Lattice constant c: calculated and measured

EuIn2As2 (P63/mmc)
- calculated, r²SCAN: 17.89 Å
- calculated, GGA-PBE: 17.96 Å
- calculated, PBE0: 18.04 Å
- calculated, DFT-LDA: 17.2 Å
- calculated, B3LYP: 18.31 Å
- calculated, HSE: 18.05 Å
- calculated, GGA-PBEsol: 17.51 Å
- calculated, r²SCAN+rVV10: 17.77 Å
- lab: 17.889 Å (90 K, diffraction)
- lab: 17.889 Å (hexagonal, single crystal, 90 K)
- lab: 17.887 Å (hexagonal)

EuOI (P4/nmm)
- calculated, rev-vdW-DF2: 9.152 Å
- calculated, rVV10: 9.246 Å
- lab: 9.186 Å (diffraction)

Al2H3P3O9 (P63/m)
- calculated, GGA-PBE: 7.192 Å
- lab: 7.124 Å (291 K, diffraction)
- lab: 7.086 Å (293 K, diffraction)

HoNi2Al3 (P6/mmm)
- calculated, GGA-PBE: 4.061 Å
- lab: 4.052 Å (HoNi2.6Ga2.4 type)

TmCrO4 (I41/amd)
- calculated, GGA-PBEsol: 6.147 Å
- lab: 6.181 Å (diffraction)

ThSi2-type BaGe2 (I41/amd)
- calculated, GGA-PBE: 14.87 Å
- calculated, revPBE+D3: 14.65 Å
- calculated, r²SCAN: 14.71 Å
- calculated, RPBE: 15.03 Å
- calculated, PBE0: 14.61 Å
- calculated, AM05: 14.6 Å
- calculated, GGA-PBEsol: 14.64 Å
- calculated, r²SCAN0: 14.56 Å
- lab: 14.73 Å (alpha-ThSi2 type, high-pressure phase, X-ray diffraction)
- lab: 14.731 Å (diffraction)
- lab: 14.737 Å (diffraction)

SrSnF4 (P4/nmm)
- calculated, rev-vdW-DF2: 10.27 Å
- lab: 11.448 Å (tetragonal)

Li2ZnSi (P63/mmc)
- calculated, r²SCAN: 8.229 Å
- lab: 8.224 Å (X-ray diffraction)

TaN (P63/mmc)
- calculated, r²SCAN: 5.645 Å
- calculated, DFT-LDA: 5.821 Å
- calculated, GGA-PBE: 5.641 Å
- calculated, GGA-PBEsol: 5.86 Å
- lab: 4.918 Å (diffraction)

matlockite-type BaFBr (P4/nmm)
- calculated, GGA-PBEsol: 7.381 Å
- calculated, r²SCAN: 7.455 Å
- calculated, GGA-PBE: 7.591 Å
- lab: 7.441 Å
- lab: 7.435 Å (PbFCl type)

YFe2B2 (I4/mmm)
- calculated, GGA-PBE: 9.43 Å
- lab: 9.555 Å

CeAg2Si2 (I4/mmm)
- calculated, GGA-PBEsol: 10.54 Å
- lab: 10.64 Å (diffraction)